Crystal, Symmetry, Method, Remark, Result, experiment
C₄MoSi₂Zr, P3m1, PBEsol, -, electronic density of states near the Fermi level (within about 0.2 eV) 0.318 states/eV per atom, -
BaCoEr₂O₅, Immm, PET-OMat-S (machine-learned potential), -, cell volume per atom 13.8 A^3/atom, volume 13.67 Å³/atom (diffraction)
marcasite-type NiSe2, Pnnm, r²SCAN, -, unit-cell edge length a 4.891 Å; unit-cell parameter b 6.002 Å; length of lattice vector c 3.651 Å; ρ 6.712 g cm⁻³; ⟨dNN⟩ 2.439 Å, "a = 4.89, b = 5.96, c = 3.67 Å (X-ray powder diffraction, on the paper's own axes), density 6.72 g/cm³ (kullerudite, calculated from X-ray cell)"
O₆Ta₂V, P4₂/mnm, SCAN, not the ground state, max. atomic spin moment ms 2.451 Bohr magnetons; median energy of optical transitions 2.740 eV, -